Calculated properties

We ran HSE06 on Sb substituting for Se (next to 6 Ge) in Sn2Ge5Se2Te5 [Cm] (1 in 6) and found that its theoretical widest gap near the Fermi level is 0.575 eV and its theoretical gap between filled and empty levels is 0.000 eV.

We ran r²SCAN+D3(BJ) on a neutral Se vacancy (site 5 of 8) in ZrSn4S2Se8 [P1] (30-atom cell) and found that its theoretical widest gap near the Fermi level is 0.531 eV and its theoretical gap between filled and empty levels is 0.000 eV.

When Pb at the As position (site 1 of 4) in anorpiment (arsenic(III) sulfide) (site fraction 1/16) is calculated with HSE06+D3(BJ), the theoretical widest gap near the Fermi level is 2.156 eV, the theoretical gap between filled and empty levels is 0.092 eV and the largest spin moment on one atom is 0.161 μB. As measured, undoped As2S3 (amorphous) has an optical gap of 2.34 eV (optical absorption).

When Pb4SeTe3 [Cmmm] is calculated with DSH, the theoretical widest gap near the Fermi level is 0.700 eV and the theoretical gap between filled and empty levels is 0.700 eV.

When In$_{7}$GaGeP$_{7}$ [P1] (close dopant pair) is calculated with mBEEF, the theoretical widest gap near the Fermi level is 0.237 eV and the theoretical gap between filled and empty levels is 0.000 eV.

When Ag at the Hg position in HgAlSCl [P3m1] (site fraction 1/9) is calculated with HSE06+D3(BJ), the theoretical widest gap near the Fermi level is 0.814 eV and the theoretical gap between filled and empty levels is 0.000 eV.

We ran HSE06 on Zn substituting for Hg in AgCuHgSiSe4 [I-4] (1 in 4) and found that its theoretical widest gap near the Fermi level is 1.048 eV and its theoretical gap between filled and empty levels is 1.048 eV.

We ran HSE06 on Pb at the In position in ordered In$_{0.25}$Ga$_{0.5}$Al$_{0.25}$P [Pm] (site fraction 1/4) and found that its theoretical widest gap near the Fermi level is 1.196 eV and its theoretical gap between filled and empty levels is 0.000 eV.

We ran LDA on Cu at the Mg position (site 2 of 2) in ordered Mg$_{0.75}$Cd$_{0.125}$Zn$_{0.125}$O [Cmmm] (site fraction 1/12) and found that its theoretical widest gap near the Fermi level is 0.414 eV and its theoretical gap between filled and empty levels is 0.231 eV.

We ran r²SCAN+D3(BJ) on a neutral missing Ga atom (site 4 of 7) in ordered Ga$_{0.875}$Al$_{0.125}$Se$_{0.75}$S$_{0.25}$ [P3m1] (48-atom supercell) and found that its theoretical widest gap near the Fermi level is 0.598 eV and its theoretical gap between filled and empty levels is 0.000 eV.

We ran HSE06 on Hg substituting for Ag (site 1 of 2) in Ag2TlAlS4 [I-4] (1 in 8) (remark: doubtful) and found that its theoretical widest gap near the Fermi level is 1.217 eV.

We ran HSE06 on a neutral W-on-Zr antisite in zirconium tungstate (ZrW$_{2}$O$_{8}$) [Pmn2$_{1}$] (44-atom supercell) and found that its theoretical widest gap near the Fermi level is 3.018 eV, its theoretical gap between filled and empty levels is 1.307 eV, its net spin moment of the cell is 2 μB and its largest spin moment on one atom is 0.955 μB. Experiment gives undoped ZrW2O8 (P213) a band gap of 4.0 eV.

We ran HSE12s on akimotoite (magnesium metasilicate) and found that its theoretical widest gap near the Fermi level is 8.886 eV and its theoretical gap between filled and empty levels is 8.886 eV. Experimentally, MgSiO3 (enstatite, Pbca) has a band gap of 8.8 eV (300 K, normal-incidence specular reflectance).

When a neutral missing Al atom (site 1 of 3) in YGaAl$_{6}$N$_{8}$ [P$\bar{4}$2m] (32-atom supercell) is calculated with B1WC (remark: doubtful: the cell, or its vacuum, may be too small for this result), the theoretical widest gap near the Fermi level is 1.475 eV, the theoretical gap between filled and empty levels is 1.475 eV, the net spin moment of the cell is 1 μB and the largest spin moment on one atom is 0.336 μB.

We ran rMGGAC on Bi at the S position (site 3 of 3) in cadmium sulphide (CdS) [R3m] (site fraction 1/12) and found that its theoretical widest gap near the Fermi level is 0.485 eV and its theoretical gap between filled and empty levels is 0.000 eV. In the lab, undoped CdS (P63mc) shows a band gap of 2.42 eV (bulk).

When the neutral As self-interstitial in AsP$_{3}$ [R3] (36-atom supercell) is calculated with rMGGAC, the theoretical widest gap near the Fermi level is 0.460 eV and the theoretical gap between filled and empty levels is 0.000 eV.

When Pb at the Sn position in SnSi$_{2}$Ge$_{3}$ [Cc] (site fraction 1/6) is calculated with GW (G0W0@HSE06), the theoretical widest gap near the Fermi level is 0.845 eV and the theoretical gap between filled and empty levels is 0.845 eV.

When Pt at the Se position (site 2 of 2) in 2H ε-gallium(II) selenide (site fraction 1/16) is calculated with rVV10, the theoretical widest gap near the Fermi level is 0.666 eV and the theoretical gap between filled and empty levels is 0.666 eV. Experimentally, undoped GaSe (P-6m2) has a band gap of 2.0 eV (300 K).

We ran r²SCAN+rVV10 on Ge substituting for Mo in 3R-MoS2 [R3m] (1 in 16) (remark: doubtful: the moment doesn't fit the electron count, so bands are partly filled on this k-mesh) and found that its theoretical widest gap near the Fermi level is 0.856 eV and its theoretical gap between filled and empty levels is 0.000 eV.

When Zn at the Ag position in trigonal silver fulminate (AgNCO) (site fraction 1/6) is calculated with HSE06, the theoretical widest gap near the Fermi level is 2.053 eV and the theoretical gap between filled and empty levels is 0.000 eV.

We ran RS-DDH on a neutral missing Cu atom in CuAlF$_{6}$ [R$\bar{3}$] (32-atom supercell) and found that its theoretical widest gap near the Fermi level is 1.298 eV, its theoretical gap between filled and empty levels is 0.000 eV, its net spin moment of the cell is 9 μB and its largest spin moment on one atom is 1.265 μB.

We ran HSE06 on Si at the N position (next to 2 Sc and 3 Y) in YSc$_{2}$N$_{3}$ [Cmcm] (site fraction 1/18) and found that its theoretical widest gap near the Fermi level is 1.026 eV, its theoretical gap between filled and empty levels is 1.026 eV, its net spin moment of the cell is 1 μB and its largest spin moment on one atom is 0.359 μB.

When Zn at the Ag position in silver lanthanum molybdate (LaAgMo$_{2}$O$_{8}$) [I$\bar{4}$] (site fraction 1/4) is calculated with DD-RSH-CAM (remark: doubtful: the run may have ended in a false, metastable or unconverged electronic or spin state), the theoretical widest gap near the Fermi level is 3.813 eV, the theoretical gap between filled and empty levels is 0.000 eV, the net spin moment of the cell is 0.500 μB and the largest spin moment on one atom is 0.353 μB.

When In3Se2S [C2/m] is calculated with RS-DDH, the theoretical widest gap near the Fermi level is 1.693 eV and the theoretical gap between filled and empty levels is 1.693 eV.

We ran HSE06 on Lu at the Ca position (site 2 of 2) in two-layer pseudowollastonite (calcium metasilicate) (site fraction 1/6) and found that its theoretical widest gap near the Fermi level is 6.077 eV and its theoretical gap between filled and empty levels is 0.000 eV.

When Si at the Sn position in gadolinium stannate (Gd$_{2}$Sn$_{2}$O$_{7}$) [Fd$\bar{3}$m] (site fraction 1/8) is calculated with GGA-PBEsol, the theoretical widest gap near the Fermi level is 2.746 eV and the theoretical gap between filled and empty levels is 2.746 eV. When undoped Gd2Sn2O7 (Fd-3m) is measured, the band gap is 4.9 eV (experimental value quoted from Pei et al.).

We ran HSE06 on BaPbF6 [R-3m] and found that its theoretical widest gap near the Fermi level is 5.525 eV and its theoretical gap between filled and empty levels is 5.525 eV.

When a neutral Be-on-Zn antisite (site 1 of 6) in BePbZn6S8 [Cm] (32-atom cell) is calculated with HSE06, the theoretical widest gap near the Fermi level is 1.516 eV and the theoretical gap between filled and empty levels is 1.516 eV.

We ran CAM-B3LYP on Sr$_{2}$CoTeO$_{6}$ [P2$_{1}$/c] and found that its theoretical widest gap near the Fermi level is 6.320 eV, its theoretical gap between filled and empty levels is 6.320 eV and its largest spin moment on one atom is 2.697 μB. Experiment gives Sr2CoTeO6 (P21/c) an ordered moment of 2.25 μB (for Co, 4 K, neutron powder diffraction).

When Ba2VPO7 [Cm] is calculated with DD-RSH-CAM, the theoretical widest gap near the Fermi level is 7.575 eV and the theoretical gap between filled and empty levels is 7.575 eV.

We ran HSE06 on a neutral missing O atom (next to 1 Sb and 2 Y) in Y$_{2}$BiSbO$_{8}$ [Cmmm] (24-atom supercell) (remark: doubtful) and found that its theoretical widest gap near the Fermi level is 1.111 eV.

When Sn at the Sb position (site 3 of 4) in Na$_{3}$InSb$_{2}$ [P2$_{1}$/c] (site fraction 1/16) is calculated with HSE06, the theoretical widest gap near the Fermi level is 0.283 eV, the theoretical gap between filled and empty levels is 0.161 eV, the net spin moment of the cell is 1 μB and the largest spin moment on one atom is 0.272 μB.